* S1 Se1 W1 (Cm): r2SCAN+rVV10 theoretical density 8.39 g/cm^3, E_hull (compound itself excluded from the hull) 1 meV per atom, E_coh 5.49 eV/atom
* WB2S4 (P63/mmc): r2SCAN+rVV10 modulus of rigidity 38 GPa, E-modulus 93 GPa
* C3 Hf8 N2 (C2/m): r²SCAN theoretical density 12.88 g/cm^3, E_hull (compound itself excluded from the hull) 18 meV per atom, E_coh 7.61 eV/atom, N(EF) 0.37 per eV per atom
* Sc4SiB4S (P-6m2): r²SCAN mean atomic volume 13.2 Å^3/atom
* Ca3 Er1 O4 (Pm-3m): r²SCAN reflectance difference between polarizations at 633 nm 0 points, ⟨ε2^inter⟩ (λ = 800–2500 nm) 1.1, mean absorption cross section per unit volume of a small sphere in water at wavelengths from 700 to 1350 nm 45.8 μm² per μm³, mean absorption cross section per unit volume of a small sphere in water at wavelengths from 400 to 700 nm 18.0 μm² per μm³
* LaNbO4 (P21): r²SCAN mean atomic volume 13.7 Å^3/atom; vs measured: LaNbO4 (C2/c): volume 13.85 Å³/atom (diffraction)
* Ca1 Pb3 Te4 (Pm-3m): r2SCAN+rVV10 modulus of rigidity 26 GPa, E-modulus 64 GPa
* epsilon-In2S3: HSE06 heat of formation -0.65 eV/atom; vs measured: In2S3 (I41/amd): formation enthalpy -360 kJ/mol (298 K, thermochemical tables)